DFT results

Ga6BP6Sb (R3m) was studied in PET-OMat-S (machine-learned potential), where its lowest optical phonon at the zone centre (negative if imaginary) equals 35.81 cm⁻¹.
SnW3Ta2 (Cmmm) was studied in PBEsol, where its formation energy equals 0.12 eV/atom.
LuSc3O6 (R-3) was studied in r²SCAN0, where its calculated smallest direct gap equals 7.070 eV and its median energy of the optical transitions equals 11.24 eV.
Cu8U3ScSi8 (I4mm) was studied in PBEsol, where its magnetic moment equals 0.31 μB/atom.
Within N12, BeTiIrAl (F-43m) (remark: without LO-TO splitting) is found to have a highest zone-center phonon of 531 cm-1.
Within HSE06, HfPbO3 (Ima2) is found to have a calculated band gap of 3.20 eV. Experiment gives HfPbO3 (perovskite, Pbam) a band gap of 3.4 eV (optical measurement).
Al3Fe4Mn (P4/mmm) was studied in PET-OMat-S (machine-learned potential), where its bulk modulus equals 174 GPa.
Within PBEsol, Sc8ZrN6 (R-3) (at 3 GPa) is found to have a density of states within about 0.4 eV of the Fermi level of 0.352 states/eV per atom.
Sc6TeSe (Amm2) (+1% biaxial strain in the (001) plane) was studied in HSE06 (remark: doubtful: the average over energy may be far from the value at the Fermi level itself, and can even change the other way), where its density of states within about 0.2 eV of the Fermi level equals 0.811 states/eV per atom.
LaY2B6 (R-3m) (+1% biaxial strain in the (0001) plane) was studied in PBEsol, where its volume equals 12.6 Å³/atom.
Zr2Hf2Se7Te (Cm) (+2% uniaxial strain along [001]) was studied in r²SCAN+D3(BJ), where its energy relative to the unstrained cell equals 3.420 meV/atom and its uniaxial stress, positive in tension equals 2.091 GPa.
GaNi5P (P4/mmm) (+1.6% biaxial strain in the (100) plane) was studied in r²SCAN+rVV10, where its volume equals 11.3 Å³/atom.
Within optB88-vdW, In4BP5 (I-4m2) is found to have a calculated smallest direct gap of 0.253 eV.
Zr6FeCd5 (Immm) was studied in PBEsol, where its volume equals 20.0 Å³/atom.
In4Al2N3Sb3 (P3m1) (at 1 GPa) was studied in r²SCAN+rVV10, where its density of states within about 0.4 eV of the Fermi level equals 0.330 states/eV per atom.
B2 RuHf (Pm-3m) (+1.5% uniaxial strain along [111]) was studied in r2SCAN, where its lowest optical phonon at the zone centre (negative if imaginary) equals 162.4 cm⁻¹.